Relaxed structures from a DFT study of Se on O's site in MoO3 (Pnma)

They can include metastable forms and reference structures, such as a clean host or a free molecule. Learned potentials proposed many of the starting structures, and made any amorphous part.

A periodic cell (Mo32O95Se, charge +3, atomic moments summing to 0.9 μB), relaxed in r2SCAN+rVV10 with forces of up to 0.16 eV/Å left:
128
Lattice="0 7.3568 -7.8071 0 -7.3568 -7.8071 -13.7642 0 0" pbc="T T T"
Mo -5.393 0.921 -13.954
O -1.25 -0.91 -13.778
O -9.83 -0.761 -13.759
O -3.744 0.92 -13.771
O -12.387 0.921 -13.722
O -5.963 -0.933 -13.638
O -7.662 0.921 -13.639
Mo -8.21 -0.914 -13.303
Mo -1.45 -0.921 -12.042
Mo -1.45 2.758 -12.041
O -3.106 -0.906 -11.867
O -3.106 2.743 -11.866
O -5.642 -2.75 -11.77
O -12.841 -0.905 -11.756
O -5.665 0.923 -11.772
O -0.878 0.918 -11.765
O -0.926 -2.754 -11.738
O -12.842 2.741 -11.749
O -8.212 -0.906 -11.583
O -10.664 0.915 -11.59
O -8.208 2.744 -11.582
O -10.656 -2.774 -11.532
Mo -12.325 -2.752 -11.42
Mo -12.32 0.917 -11.383
Mo -5.368 -2.704 -10.054
Mo -5.367 4.543 -10.054
Mo -5.428 0.921 -10.048
O -3.719 -2.711 -9.924
O -1.239 -0.896 -9.857
O -3.777 0.92 -9.907
O -1.24 2.731 -9.859
O -3.718 4.551 -9.923
O -5.992 -4.566 -9.771
O -1.291 -4.57 -9.833
O -7.928 -2.777 -9.767
O -5.995 -0.922 -9.756
O -7.929 4.614 -9.767
O -12.588 -2.727 -9.706
O -12.521 0.914 -9.668
O -7.833 0.919 -9.718
O -5.995 2.763 -9.75
O -12.589 4.569 -9.707
O -10.034 -0.865 -9.528
O -10.035 2.705 -9.532
Mo -8.109 -4.578 -9.447
Mo -8.383 -0.887 -9.397
Mo -8.384 2.725 -9.398
O -9.891 -5.137 -9.258
Mo -1.53 -4.516 -8.119
Mo -1.49 -0.887 -8.137
Mo -1.49 2.724 -8.138
Mo -1.528 6.354 -8.119
Se -10.157 -6.441 -8.003
O -3.189 -4.563 -7.951
O -3.149 -0.875 -7.981
O -3.149 2.713 -7.98
O -3.187 6.403 -7.951
O -5.598 -6.44 -7.878
O -12.963 -4.529 -7.86
O -5.652 -2.741 -7.891
O -5.689 0.917 -7.884
O -5.652 4.588 -7.891
O -12.964 6.366 -7.854
O -0.941 -6.437 -7.838
O -7.858 -4.551 -7.763
O -0.991 -2.721 -7.805
O -12.859 -0.914 -7.813
O -0.922 0.919 -7.809
O -12.861 2.751 -7.819
O -0.992 4.557 -7.807
O -7.854 6.39 -7.765
O -10.681 -2.825 -7.723
O -8.102 -0.939 -7.688
O -8.105 2.777 -7.689
O -10.682 4.664 -7.729
Mo -12.714 -6.438 -7.584
O -10.669 0.92 -7.603
Mo -12.34 -2.746 -7.518
Mo -12.332 0.919 -7.486
Mo -12.34 4.581 -7.519
Mo -5.416 -2.725 -6.158
Mo -5.432 0.921 -6.162
Mo -5.416 4.568 -6.158
O -1.25 -4.609 -5.969
O -3.766 -2.72 -6
O -3.78 0.92 -6.018
O -3.766 4.563 -6
O -9.831 -4.755 -5.946
O -1.252 -0.899 -5.949
O -1.251 2.739 -5.948
O -5.961 -4.581 -5.837
O -12.531 -2.756 -5.787
O -7.79 -2.754 -5.793
O -5.984 -0.91 -5.821
O -12.597 0.922 -5.766
O -7.844 0.921 -5.814
O -5.985 2.752 -5.826
O -12.528 4.587 -5.788
O -7.791 4.595 -5.793
O -10.001 -0.957 -5.736
O -10.002 2.796 -5.733
Mo -8.211 -4.601 -5.495
Mo -8.361 -0.916 -5.511
Mo -8.362 2.758 -5.51
Mo -1.466 -0.917 -4.228
Mo -1.466 2.756 -4.227
O -3.124 -0.913 -4.052
O -3.124 2.752 -4.052
O -5.641 -2.771 -3.963
O -5.625 0.923 -3.965
O -0.928 -2.764 -3.931
O -12.867 -0.92 -3.901
O -0.932 0.919 -3.888
O -12.864 2.757 -3.896
O -8.225 -0.892 -3.754
O -10.688 0.915 -3.824
O -8.226 2.73 -3.753
O -10.658 -2.742 -3.728
Mo -12.326 -2.768 -3.614
Mo -12.344 0.917 -3.637
Mo -5.386 0.921 -2.252
O -3.736 0.919 -2.085
O -5.992 -0.951 -1.971
O -1.288 -0.946 -2.026
O -12.525 0.916 -1.879
O -7.616 0.92 -1.922
Mo -8.106 -0.942 -1.642
O -9.891 -0.387 -1.45

A periodic cell (Mo64O191Se), relaxed in r2SCAN+rVV10 with forces of up to 0.20 eV/Å left:
256
Lattice="0 0 -15.6142 13.7642 0 -7.8071 0 -14.7136 -7.8071" pbc="T T T"
Mo 12.257 -11.952 -27.624
O 8.104 -13.794 -27.404
O 10.601 -11.941 -27.442
O 12.773 -13.794 -27.305
O 12.8 -10.114 -27.323
Mo 8.331 -13.794 -25.68
Mo 8.335 -10.098 -25.681
O 9.987 -13.794 -25.51
O 9.993 -10.092 -25.514
O 12.511 -8.276 -25.452
O 5.994 -13.794 -25.366
O 12.505 -11.95 -25.448
O 7.811 -11.946 -25.379
Mo 12.288 -11.955 -23.723
Mo 12.29 -8.281 -23.727
Mo 12.261 -4.619 -23.729
O 10.63 -11.95 -23.556
O 10.632 -8.272 -23.561
O 10.603 -4.631 -23.568
O 8.108 -13.794 -23.5
O 8.111 -10.105 -23.502
O 8.083 -6.429 -23.503
O 12.821 -13.794 -23.419
O 5.693 -11.922 -23.351
O 12.824 -10.117 -23.418
O 12.822 -6.446 -23.417
O 12.755 -2.781 -23.418
Se 3.348 -13.793 -23.267
Mo 1.17 -13.794 -23.068
Mo 8.33 -13.794 -21.774
Mo 8.33 -10.102 -21.776
Mo 8.308 -6.429 -21.777
Mo 8.303 -2.761 -21.777
O 9.986 -13.794 -21.608
O 12.504 -11.953 -21.55
O 9.986 -10.096 -21.606
O 9.964 -6.43 -21.611
O 12.496 -4.61 -21.55
O 9.96 -2.777 -21.612
O 5.974 -13.794 -21.46
O 7.805 -11.95 -21.47
O 5.994 -10.103 -21.458
O 7.787 -8.269 -21.469
O 12.509 -8.275 -21.55
O 5.941 -6.438 -21.472
O 7.763 -4.597 -21.467
O 12.45 -0.924 -21.546
O 1.155 -10.117 -21.371
O 0.998 -13.794 -21.333
O 3.83 -11.889 -21.289
O 3.763 -8.298 -21.336
Mo 5.419 -8.271 -21.161
Mo 5.493 -11.933 -21.134
Mo 12.267 -11.951 -19.828
Mo 12.282 -8.272 -19.825
Mo 12.28 -4.601 -19.824
Mo 12.257 -0.923 -19.817
O 10.607 -11.945 -19.673
O 10.624 -8.267 -19.664
O 10.623 -4.611 -19.655
O 8.095 -13.793 -19.596
O 8.089 -10.112 -19.598
O 8.081 -6.44 -19.6
O 8.104 -2.771 -19.598
O 10.601 -0.933 -19.636
O 12.784 -13.795 -19.52
O 0.851 -11.95 -19.501
O 12.805 -10.113 -19.52
O 0.875 -8.275 -19.509
O 12.821 -6.437 -19.517
O 12.799 -2.762 -19.516
O 3.031 -13.796 -19.439
O 5.697 -11.953 -19.411
O 3.058 -10.122 -19.371
O 5.633 -8.275 -19.434
O 3.071 -6.438 -19.373
O 5.633 -4.605 -19.437
Mo 1.378 -13.795 -19.213
Mo 1.401 -10.117 -19.204
Mo 1.412 -6.437 -19.206
Mo 8.31 -13.794 -17.868
Mo 8.305 -10.114 -17.871
Mo 8.311 -6.447 -17.874
Mo 8.335 -2.776 -17.874
O 9.967 -13.794 -17.7
O 9.961 -10.099 -17.706
O 9.967 -6.447 -17.713
O 9.993 -2.783 -17.708
O 5.953 -13.794 -17.553
O 7.78 -11.954 -17.559
O 12.442 -11.935 -17.649
O 5.941 -10.117 -17.558
O 7.764 -8.28 -17.566
O 12.492 -8.264 -17.647
O 5.942 -6.439 -17.563
O 7.793 -4.61 -17.563
O 12.511 -4.599 -17.645
O 6.005 -2.782 -17.584
O 7.811 -0.929 -17.572
O 12.505 -0.926 -17.641
O 1.199 -13.794 -17.48
O 1.186 -10.113 -17.475
O 1.193 -6.434 -17.48
O 1.164 -2.758 -17.483
O 3.838 -0.991 -17.462
O 3.763 -11.968 -17.435
O 3.75 -8.277 -17.421
O 3.765 -4.578 -17.417
Mo 5.417 -11.957 -17.25
Mo 5.407 -8.279 -17.256
Mo 5.422 -4.604 -17.258
Mo 5.499 -0.949 -17.279
Mo 12.209 -11.929 -15.926
Mo 12.261 -8.257 -15.922
Mo 12.289 -4.594 -15.92
Mo 12.288 -0.92 -15.916
O 10.552 -11.913 -15.752
O 10.603 -8.244 -15.76
O 10.631 -4.603 -15.754
O 8.082 -13.794 -15.694
O 8.076 -10.11 -15.695
O 8.083 -6.445 -15.696
O 8.112 -2.768 -15.695
O 10.63 -0.925 -15.75
O 12.685 -13.794 -15.632
O 0.882 -11.956 -15.607
O 12.755 -10.094 -15.611
O 0.888 -8.275 -15.607
O 12.822 -6.43 -15.61
O 0.862 -4.597 -15.608
O 12.824 -2.759 -15.611
O 0.735 -0.95 -15.609
O 3.076 -13.794 -15.463
O 5.629 -11.953 -15.522
O 3.076 -10.125 -15.466
O 5.629 -8.275 -15.531
O 3.07 -6.422 -15.47
O 5.649 -4.59 -15.532
O 3.012 -2.693 -15.471
O 5.693 -0.951 -15.544
Mo 1.418 -13.794 -15.299
Mo 1.417 -10.116 -15.303
Mo 1.412 -6.431 -15.303
Mo 1.356 -2.75 -15.294
Mo 8.309 -13.794 -13.969
Mo 8.303 -10.113 -13.969
Mo 8.308 -6.445 -13.97
Mo 8.33 -2.772 -13.969
O 9.967 -13.794 -13.806
O 9.96 -10.098 -13.804
O 9.964 -6.445 -13.804
O 9.987 -2.779 -13.8
O 5.954 -13.794 -13.665
O 7.778 -11.953 -13.663
O 12.45 -11.951 -13.739
O 5.941 -10.115 -13.66
O 7.763 -8.277 -13.66
O 12.497 -8.266 -13.743
O 5.941 -6.436 -13.665
O 7.787 -4.605 -13.662
O 12.51 -4.601 -13.743
O 5.995 -2.771 -13.652
O 7.805 -0.924 -13.664
O 12.504 -0.923 -13.743
O 1.198 -13.794 -13.573
O 1.19 -10.116 -13.578
O 1.193 -6.433 -13.577
O 1.155 -2.758 -13.563
O 3.758 -11.969 -13.488
O 3.75 -8.276 -13.519
O 3.763 -4.574 -13.528
O 3.83 -0.986 -13.482
Mo 5.418 -11.957 -13.356
Mo 5.407 -8.278 -13.355
Mo 5.419 -4.603 -13.354
Mo 5.493 -0.941 -13.326
Mo 12.28 -8.274 -12.017
Mo 12.282 -4.603 -12.018
Mo 12.267 -0.924 -12.021
O 10.624 -4.61 -11.858
O 10.607 -0.932 -11.867
O 8.104 -10.103 -11.79
O 10.623 -8.264 -11.847
O 8.081 -6.434 -11.793
O 8.09 -2.761 -11.792
O 0.851 -11.951 -11.705
O 0.873 -8.274 -11.708
O 12.821 -6.438 -11.71
O 0.875 -4.6 -11.702
O 12.805 -2.763 -11.712
O 0.85 -0.926 -11.694
O 5.684 -11.955 -11.636
O 3.056 -10.116 -11.561
O 5.633 -8.27 -11.63
O 3.07 -6.437 -11.566
O 5.633 -4.599 -11.627
O 3.058 -2.753 -11.563
O 5.697 -0.922 -11.603
O 3.034 -13.793 -11.467
Mo 1.366 -13.794 -11.38
Mo 1.398 -10.117 -11.399
Mo 1.412 -6.438 -11.399
Mo 1.401 -2.759 -11.396
Mo 8.311 -6.428 -10.067
Mo 8.306 -2.76 -10.064
O 9.967 -6.429 -9.905
O 9.962 -2.776 -9.9
O 6.005 -10.092 -9.777
O 7.792 -8.264 -9.756
O 5.942 -6.435 -9.756
O 7.765 -4.595 -9.759
O 12.493 -4.612 -9.84
O 5.942 -2.757 -9.751
O 7.78 -0.92 -9.752
O 12.442 -0.941 -9.841
O 1.064 -13.794 -9.674
O 3.838 -11.884 -9.656
O 1.164 -10.116 -9.676
O 1.192 -6.442 -9.673
O 1.185 -2.762 -9.668
O 3.765 -8.298 -9.609
O 3.75 -4.596 -9.615
O 3.763 -0.907 -9.627
Mo 5.499 -11.926 -9.473
Mo 5.422 -8.27 -9.451
Mo 5.407 -4.595 -9.45
Mo 5.417 -0.917 -9.443
Mo 12.209 -0.946 -8.119
O 8.077 -2.764 -7.888
O 10.552 -0.962 -7.946
O 0.735 -11.924 -7.803
O 0.862 -8.278 -7.802
O 0.887 -4.601 -7.8
O 0.882 -0.919 -7.8
O 3.012 -10.183 -7.666
O 5.649 -8.285 -7.725
O 3.07 -6.452 -7.665
O 5.629 -4.599 -7.724
O 3.076 -2.749 -7.658
O 5.63 -0.921 -7.714
Mo 1.356 -10.125 -7.487
Mo 1.412 -6.444 -7.496
Mo 1.417 -2.759 -7.496
O 5.941 -2.759 -5.853
O 7.778 -0.921 -5.856
O 1.194 -6.442 -5.77
O 1.19 -2.759 -5.771
O 3.75 -4.598 -5.712
O 3.758 -0.905 -5.681
Mo 5.407 -4.596 -5.548
Mo 5.418 -0.916 -5.549
O 0.874 -4.601 -3.9
O 0.851 -0.924 -3.898
O 3.057 -2.757 -3.753
O 5.683 -0.919 -3.829
Mo 1.399 -2.759 -3.591

A periodic cell (Mo64O191Se, charge +2), relaxed in r2SCAN+rVV10 with forces of up to 0.15 eV/Å left:
256
Lattice="0 0 -15.6142 13.7642 0 -7.8071 0 -14.7136 -7.8071" pbc="T T T"
Mo 12.278 -11.944 -27.624
O 8.154 -13.808 -27.422
O 10.624 -11.945 -27.437
O 12.829 -13.79 -27.33
O 12.824 -10.112 -27.327
Mo 8.374 -13.802 -25.699
Mo 8.38 -10.092 -25.697
O 10.028 -13.805 -25.515
O 10.033 -10.083 -25.507
O 6.061 -13.794 -25.395
O 12.52 -11.959 -25.448
O 7.859 -11.947 -25.409
O 12.534 -8.281 -25.449
Mo 12.309 -11.956 -23.721
Mo 12.312 -8.291 -23.724
Mo 12.282 -4.638 -23.718
O 10.625 -4.649 -23.563
O 8.164 -13.783 -23.5
O 10.653 -11.948 -23.549
O 8.109 -10.139 -23.498
O 10.656 -8.287 -23.549
O 8.094 -6.44 -23.5
O 12.845 -13.79 -23.406
O 5.747 -11.941 -23.42
O 12.855 -10.123 -23.414
O 12.848 -6.452 -23.412
O 12.783 -2.78 -23.401
Se 3.457 -13.497 -23.158
Mo 1.065 -13.775 -23.085
Mo 8.356 -13.84 -21.777
Mo 8.316 -10.097 -21.773
Mo 8.314 -6.433 -21.775
Mo 8.326 -2.765 -21.781
O 3.849 -12.548 -21.675
O 10.007 -13.742 -21.576
O 9.968 -10.138 -21.601
O 9.968 -6.449 -21.607
O 9.982 -2.782 -21.614
O 12.483 -0.897 -21.558
O 6.112 -13.854 -21.49
O 7.658 -11.963 -21.456
O 12.545 -11.965 -21.537
O 5.85 -10.167 -21.494
O 7.765 -8.299 -21.481
O 12.541 -8.284 -21.545
O 5.925 -6.443 -21.478
O 7.78 -4.607 -21.472
O 12.527 -4.608 -21.548
O 1.17 -13.71 -21.39
O 1.124 -10.127 -21.377
O 3.735 -8.26 -21.358
Mo 5.595 -12.006 -21.241
Mo 5.39 -8.258 -21.193
Mo 12.308 -11.956 -19.815
Mo 12.309 -8.277 -19.822
Mo 12.305 -4.603 -19.822
Mo 12.287 -0.922 -19.821
O 10.649 -11.949 -19.666
O 10.651 -8.284 -19.669
O 10.649 -4.612 -19.661
O 8.124 -13.791 -19.604
O 8.058 -10.135 -19.621
O 8.07 -6.456 -19.611
O 8.11 -2.769 -19.602
O 10.632 -0.929 -19.644
O 12.85 -13.788 -19.461
O 0.849 -11.961 -19.482
O 5.483 -11.99 -19.543
O 3.066 -10.203 -19.459
O 12.847 -10.118 -19.508
O 0.91 -8.28 -19.509
O 5.623 -8.303 -19.471
O 12.842 -6.434 -19.516
O 12.83 -2.749 -19.525
O 3.034 -13.781 -19.366
O 3.098 -6.438 -19.368
O 5.646 -4.6 -19.441
Mo 1.417 -10.124 -19.206
Mo 1.441 -6.438 -19.198
Mo 1.384 -13.789 -19.129
Mo 8.333 -13.801 -17.874
Mo 8.302 -10.116 -17.889
Mo 8.309 -6.443 -17.885
Mo 8.351 -2.776 -17.88
O 9.988 -13.785 -17.697
O 9.958 -10.106 -17.739
O 9.965 -6.441 -17.739
O 10.006 -2.788 -17.725
O 5.966 -13.786 -17.585
O 7.76 -11.959 -17.595
O 12.452 -11.924 -17.628
O 5.944 -10.143 -17.597
O 7.762 -8.289 -17.586
O 12.51 -8.25 -17.64
O 5.936 -6.45 -17.575
O 7.785 -4.609 -17.577
O 12.538 -4.578 -17.645
O 5.963 -2.759 -17.572
O 7.839 -0.931 -17.57
O 12.522 -0.909 -17.642
O 1.252 -10.12 -17.476
O 1.221 -6.445 -17.472
O 1.183 -2.738 -17.453
O 1.208 -13.799 -17.412
O 3.777 -11.974 -17.411
O 3.757 -8.305 -17.446
O 3.769 -4.592 -17.409
Mo 5.413 -8.288 -17.273
Mo 5.427 -4.604 -17.262
Mo 5.506 -0.915 -17.266
O 3.834 -0.788 -17.343
Mo 5.432 -11.964 -17.233
Mo 12.203 -11.879 -15.914
Mo 12.256 -8.217 -15.92
Mo 12.311 -4.574 -15.92
Mo 12.31 -0.91 -15.913
O 10.545 -11.921 -15.752
O 10.599 -8.203 -15.778
O 10.654 -4.597 -15.762
O 8.098 -13.793 -15.707
O 8.101 -10.124 -15.716
O 8.106 -6.454 -15.707
O 8.15 -2.792 -15.696
O 10.655 -0.917 -15.733
O 12.778 -13.79 -15.646
O 0.907 -11.959 -15.584
O 12.733 -10.068 -15.605
O 0.916 -8.287 -15.594
O 5.637 -8.301 -15.552
O 12.844 -6.41 -15.607
O 0.905 -4.601 -15.603
O 12.85 -2.743 -15.601
O 0.81 -0.917 -15.571
O 5.654 -11.961 -15.516
O 3.103 -6.452 -15.465
O 5.666 -4.6 -15.539
O 3.06 -2.718 -15.462
O 5.769 -0.928 -15.544
O 3.093 -13.787 -15.411
O 3.104 -10.136 -15.443
Mo 1.447 -10.125 -15.28
Mo 1.447 -6.452 -15.297
Mo 1.404 -2.778 -15.293
Mo 1.437 -13.79 -15.24
Mo 8.343 -13.801 -13.983
Mo 8.342 -10.12 -13.99
Mo 8.342 -6.461 -13.981
Mo 8.388 -2.814 -13.973
O 10.001 -13.807 -13.833
O 9.999 -10.091 -13.832
O 9.997 -6.45 -13.817
O 10.042 -2.818 -13.808
O 5.98 -13.798 -13.666
O 7.821 -11.958 -13.677
O 12.459 -11.962 -13.745
O 5.981 -10.121 -13.67
O 7.793 -8.287 -13.677
O 12.512 -8.248 -13.745
O 5.963 -6.452 -13.68
O 7.814 -4.623 -13.663
O 12.542 -4.584 -13.736
O 6.012 -2.786 -13.666
O 7.884 -0.952 -13.671
O 12.543 -0.895 -13.726
O 1.219 -10.133 -13.554
O 1.224 -6.433 -13.573
O 1.184 -2.752 -13.569
O 1.208 -13.785 -13.516
O 3.797 -11.953 -13.468
O 3.777 -8.291 -13.517
O 3.783 -4.597 -13.528
O 3.862 -0.922 -13.526
Mo 5.459 -11.96 -13.373
Mo 5.434 -8.291 -13.36
Mo 5.439 -4.63 -13.362
Mo 5.524 -0.978 -13.343
Mo 12.305 -8.26 -12.016
Mo 12.32 -4.59 -12.012
Mo 12.311 -0.91 -12.005
O 10.652 -0.917 -11.852
O 8.162 -10.097 -11.805
O 10.65 -8.251 -11.845
O 8.115 -6.448 -11.798
O 10.663 -4.605 -11.849
O 8.126 -2.775 -11.801
O 5.767 -11.959 -11.656
O 0.9 -8.269 -11.697
O 12.858 -6.43 -11.705
O 0.906 -4.587 -11.695
O 12.851 -2.747 -11.701
O 0.878 -0.897 -11.712
O 3.107 -13.799 -11.581
O 0.91 -11.968 -11.639
O 5.663 -8.273 -11.636
O 3.095 -6.438 -11.555
O 5.66 -4.612 -11.637
O 3.081 -2.733 -11.575
O 5.713 -0.932 -11.621
O 3.087 -10.09 -11.544
Mo 1.43 -10.1 -11.383
Mo 1.438 -6.428 -11.391
Mo 1.426 -2.747 -11.39
Mo 1.462 -13.787 -11.35
Mo 8.343 -6.433 -10.072
Mo 8.334 -2.769 -10.071
O 9.998 -6.425 -9.904
O 9.988 -2.782 -9.899
O 6.045 -10.086 -9.808
O 7.828 -8.267 -9.751
O 5.959 -6.439 -9.755
O 7.789 -4.601 -9.761
O 12.525 -4.604 -9.825
O 5.967 -2.757 -9.758
O 7.804 -0.923 -9.766
O 12.484 -0.939 -9.812
O 3.894 -11.907 -9.746
O 1.19 -10.101 -9.658
O 1.213 -6.428 -9.666
O 1.216 -2.727 -9.666
O 1.366 -13.796 -9.572
Mo 5.558 -11.917 -9.552
O 3.791 -8.303 -9.604
O 3.775 -4.581 -9.626
O 3.787 -0.907 -9.623
Mo 5.449 -8.263 -9.46
Mo 5.429 -4.59 -9.452
Mo 5.441 -0.919 -9.447
Mo 12.218 -0.984 -8.098
O 10.561 -0.968 -7.957
O 8.101 -2.767 -7.891
O 0.695 -11.906 -7.802
O 0.896 -8.265 -7.792
O 0.913 -4.579 -7.793
O 0.903 -0.909 -7.764
O 5.673 -8.308 -7.73
O 3.097 -6.42 -7.663
O 5.643 -4.598 -7.726
O 3.099 -2.739 -7.654
O 5.659 -0.911 -7.723
O 3.014 -10.247 -7.626
Mo 1.355 -10.098 -7.485
Mo 1.44 -6.417 -7.492
Mo 1.444 -2.745 -7.47
O 5.963 -2.758 -5.857
O 7.803 -0.925 -5.864
O 1.221 -6.424 -5.766
O 3.756 -4.567 -5.702
O 1.236 -2.739 -5.74
O 3.783 -0.921 -5.7
Mo 5.413 -4.586 -5.55
Mo 5.439 -0.92 -5.545
O 0.92 -4.588 -3.874
O 0.905 -0.895 -3.84
O 5.669 -0.92 -3.818
O 3.098 -2.724 -3.697
Mo 1.438 -2.751 -3.564
